Calculated properties

## CaCr2Se4 (space group P2/m, no. 10)
HSE06 results
calculated band gap E_g: 1.0 eV

## CuBeGaSe3 (space group Cc)
r2SCAN+rVV10 results
calculated band gap E_g: 1.1 eV

## La2Ti2O7 (space group Cmc21)
G0W0 with spin-orbit coupling results
calculated band gap E_g: 4.8 eV
experiment: La2Ti2O7 (P21): optical gap = 4.0 eV

## Mg2P2Se6 (space group R-3, no. 148)
HSE06 results
calculated band gap E_g: 3.0 eV

## EuF7Hf (space group P21/m, no. 11)
r2SCAN+rVV10 results
calculated band gap E_g: 0.8 eV

## Ba3C2F5LaN4 (space group Cm, no. 8)
HSE06 results
calculated band gap E_g: 5.1 eV

## wurtz-stannite Ag2CdS4Si
HSE06 results
calculated band gap E_g: 2.2 eV
experiment: band gap = 2.56 eV (powder, diffuse reflectance)

## Al2CaGe2O8 (space group P-3, no. 147)
r2SCAN results
calculated band gap E_g: 4.5 eV

## Nb5P4Pd4 (space group I4/m, no. 87)
r2SCAN results
calculated band gap E_g: 0.0 eV

## BaS4Sn3 (space group P21/m, no. 11)
r2SCAN+rVV10 results
calculated band gap E_g: 1.2 eV

## Al3CNb3 (space group Fd-3m, no. 227)
r2SCAN results
calculated band gap E_g: 0.0 eV

## BeN4Si2Zn (space group Pc, no. 7)
r2SCAN results
calculated band gap E_g: 5.1 eV

## Na2Cu2Si4O11·2H2O (space group P-1, no. 2)
HSE06 results
calculated band gap E_g: 4.5 eV

## C15 LaOs2
r2SCAN results
calculated band gap E_g: 0.0 eV
experiment: band gap = 0 eV (C15, a metal, no gap)

## SrCaGe (space group F-43m)
HSE06 results
calculated band gap E_g: 0.9 eV

## Br8MgRb6 (space group Fm-3m, no. 225)
r2SCAN results
calculated band gap E_g: 4.6 eV